Simulation summary

HSE06 gives Hg$_{2}$S$_{4}$Tl$_{2}$Zn (C2/c) a theoretical direct gap E$_{g}$^dir of 1.90 eV.
HSE06 gives Mg4CdSb10 (I41) a theoretical direct gap E$_{g}$^dir of 1.39 eV.
When InS (Pnnm) is measured, the smallest direct gap is 2.58 eV (orthorhombic, single crystal, 10 K, optical absorption). HSE06 gives indium monosulfide (Pnnm) a theoretical direct gap E$_{g}$^dir of 2.54 eV.
HSE06 predicts that CuGaGe$_{2}$P$_{4}$ (I$\bar{4}$2m) has a theoretical direct gap E$_{g}$^dir of 0.98 eV.
HSE06+D3 predicts that NaAlSn3 (Pnma) has a theoretical direct gap E$_{g}$^dir of 0.33 eV, a mass density of 4.98 g cm⁻³ and an energy above the convex hull of competing phases of 35 meV per atom.
HSE06 predicts that As$_{2}$BaO$_{6}$ (P$\bar{3}$1m) has a theoretical direct gap E$_{g}$^dir of 5.88 eV, a mass density of 5.26 g cm⁻³ and an energy above the convex hull of competing phases of -46 meV per atom.
HSE06 gives KErO2 (R-3m) (remark: 4f levels left out) a theoretical direct gap E$_{g}$^dir of 5.70 eV.
HSEsol predicts that CdSe2 (Pbca) has a theoretical direct gap E$_{g}$^dir of 1.40 eV, a mass density of 6.18 g cm⁻³ and an energy above the convex hull of competing phases of 61 meV per atom.
HSE06 gives aluminum orthoborate (C2/c) a theoretical direct gap E$_{g}$^dir of 6.90 eV.
HSE06 predicts that Cl$_{3}$CsSi (R3m) has a theoretical direct gap E$_{g}$^dir of 3.23 eV.
HSE06 gives Cs$_{3}$F$_{10}$KNa$_{2}$O$_{2}$Y$_{2}$ (Immm) a theoretical direct gap E$_{g}$^dir of 5.39 eV.
HSE06 gives BaO$_{4}$Zn (F222) a theoretical direct gap E$_{g}$^dir of 3.98 eV, a bandgap calculated with spin–orbit coupling (SOC) of 3.98 eV, a mass density of 5.21 g cm⁻³ and an energy above the convex hull of competing phases of 233 meV per atom.
r2SCAN gives Ca$_{6}$O$_{12}$Pd$_{3}$Sr (C2) a theoretical direct gap E$_{g}$^dir of 1.94 eV.
HSE06 gives In$_{2}$N$_{4}$SnZn (I$\bar{4}$) a theoretical direct gap E$_{g}$^dir of 0.83 eV.
r²SCANh predicts that LaS$_{2}$Tl (R$\bar{3}$m) has a theoretical direct gap E$_{g}$^dir of 3.43 eV, a mass density of 5.75 g cm⁻³ and an energy above the convex hull of competing phases of -2 meV per atom.
HSE06 predicts that Al$_{3}$Ba$_{2}$GaS$_{8}$ (Pm) has a theoretical direct gap E$_{g}$^dir of 4.69 eV.
HSE06 predicts that Ge$_{2}$Hg$_{3}$Rb$_{4}$Se$_{12}$Zn$_{3}$ (C2/c) has a theoretical direct gap E$_{g}$^dir of 1.82 eV.
HSE06+D3 predicts that GeTe2S8O18F6 (P-1) has a theoretical direct gap E$_{g}$^dir of 2.15 eV and a mass density of 2.88 g cm⁻³.
r²SCAN+U predicts that copper(II) oxide (Pnma) has a theoretical direct gap E$_{g}$^dir of 1.79 eV.
HSE06 predicts that Ba11InSb2As7 (Iba2) has a theoretical direct gap E$_{g}$^dir of 1.54 eV.
r²SCANh predicts that ZnHgSi₂As₃P (Pc) has a theoretical direct gap E$_{g}$^dir of 1.82 eV, a bandgap calculated with spin–orbit coupling (SOC) of 1.73 eV, a mass density of 5.48 g cm⁻³ and an energy above the convex hull of competing phases of 28 meV per atom.
HSE06 predicts that Ge$_{3}$Li$_{2}$N$_{4}$O$_{4}$Zn$_{3}$ (P222$_{1}$) has a theoretical direct gap E$_{g}$^dir of 3.56 eV, a mass density of 5.15 g cm⁻³ and an energy above the convex hull of competing phases of 23 meV per atom.
r²SCAN+rVV10 gives Sc3TiRh4AsTe3 (I222) a theoretical direct gap E$_{g}$^dir of 1.08 eV.
HSE06+D3 gives 2H-chromium disulfide (P6$_{3}$/mmc) a theoretical direct gap E$_{g}$^dir of 1.04 eV, a mass density of 3.93 g cm⁻³ and an energy above the convex hull of competing phases of 360 meV per atom.
HSE06 predicts that Cs2Te3 (Pnma) has a theoretical direct gap E$_{g}$^dir of 1.44 eV, a bandgap calculated with spin–orbit coupling (SOC) of 1.37 eV, a mass density of 4.55 g cm⁻³ and an energy above the convex hull of competing phases of 6 meV per atom.
HSE06 predicts that Al$_{2}$GeN$_{4}$Zn (I$\bar{4}$) has a theoretical direct gap E$_{g}$^dir of 4.12 eV, a mass density of 4.75 g cm⁻³ and an energy above the convex hull of competing phases of 26 meV per atom.
HSE06 gives BiSbZn (P4$_{1}$2$_{1}$2) a theoretical direct gap E$_{g}$^dir of 0.74 eV.
HSE06 gives beryllium sulphide (P6$_{3}$mc) a theoretical direct gap E$_{g}$^dir of 5.73 eV.
HSE06+D3 predicts that Li$_{2}$PbSiTe$_{4}$ (I$\bar{4}$2m) has a theoretical direct gap E$_{g}$^dir of 1.43 eV, a mass density of 5.85 g cm⁻³ and an energy above the convex hull of competing phases of 34 meV per atom.
HSE06 predicts that PbSe$_{4}$Sn$_{3}$ (P2$_{1}$/m) has a theoretical direct gap E$_{g}$^dir of 1.29 eV.
HSE06 gives BaCu$_{3}$LaSb$_{4}$Th (I2$_{1}$2$_{1}$2$_{1}$) a theoretical direct gap E$_{g}$^dir of 0.41 eV.
r2SCAN predicts that AlCa$_{2}$O$_{6}$Sb (P2$_{1}$/c) has a theoretical direct gap E$_{g}$^dir of 4.21 eV.